First-principles data

| formula | symmetry | system | functional | remark | result | measured |
|---|---|---|---|---|---|---|
| NaCl-type ScH | - | - | r2SCAN | - | volume per atom 12 Å3/atom | - |
| HfZrO4 | P-4m2 | temperature: 300 | self-consistent phonons (a learned potential corrected by r2SCAN, on DFT's structure as the potential relaxed it when warm) | - | static ω_min in the supercell (SCPH, r2SCAN-corrected ML potential, T = 300 K) 30 1/cm; static ω of the softest cell-doubling phonon (T = 300 K, SCPH, r²SCAN-corrected ML potential) 30 1/cm; lowest static optical phonon frequency at Γ (SCPH, r²SCAN-corrected potential, 300 K) 76 1/cm; static ω of the lowest optical phonon at Γ (if polar, T = 300 K, SCPH, r²SCAN-corrected ML potential) 76 1/cm; degree of anharmonicity at 300 K (SCPH, machine-learned potential corrected to r2SCAN) 0.23; SCPH atomic volume at 300 K using an r2SCAN-corrected potential 11.34 Å3/atom | - |
| SbAsO4 | P21/m | - | r2SCAN | - | ion-clamped dielectric constant 3.91 | - |
| CsRbPdP2 | Cmcm | - | r2SCAN+rVV10 | - | formation energy -0.6 eV atom⁻¹ | - |
| Li2LuNi | Cmcm | - | r2SCAN | - | net magnetization 0.0 Bohr magnetons per atom | - |
| KInBr4 | Ama2 | - | r2SCAN+rVV10 | - | volume per atom 36 Å3/atom | KInBr4 (Pnna): volume = 35.49 Å³/atom (diffraction) |
| Ca2Ni(CN2)N | P4/mbm | - | r2SCAN+rVV10 | - | net magnetization 0.0 Bohr magnetons per atom | - |
| LiRaF3 | P63/mmc | - | HSE06 | - | calculated bandgap energy 9.3 eV | - |
| K2TaNbO6 | R3m | - | PBEsol | without LO-TO splitting | maximum zone-center phonon frequency (no LO-TO splitting) 901 1/cm | - |
| PtScTe4 | P-3m1 | - | rev-vdW-DF2 | - | net magnetization 0.0 Bohr magnetons per atom | - |
| ZrNiSi3 | Cmmm | - | r2SCAN | - | crystal density 5.20 g/cc; energy relative to competing phases -8 meV per atom; E_coh 5.50 eV atom⁻¹; Fermi-level density of states 0.20 per eV per atom | - |
| TaNbO5 | P-1 | - | r2SCAN+D4 | - | static relative permittivity 34 | - |
| Li2CuSi2 | I41/amd | - | r2SCAN | - | Allen-Dynes logarithmic average frequency ω_ln calculated with the r2SCAN functional 27.6 meV; r2SCAN product λ⟨ω²⟩ of EPC constant and mean square phonon frequency 326 meV² | - |
| Y3AsS2 | Immm | - | r2SCAN | - | volume per atom 22 Å3/atom | - |
| WRe3AlB4 | Imm2 | - | time-dependent LDA | - | energy loss at the strongest EEL peak by time-dependent density functional theory 27.0 eV | - |
| BaBeAlI7 | P1 | - | r2SCAN | - | crystal density 3.96 g/cc; energy relative to competing phases 36 meV per atom; E_coh 2.94 eV atom⁻¹ | - |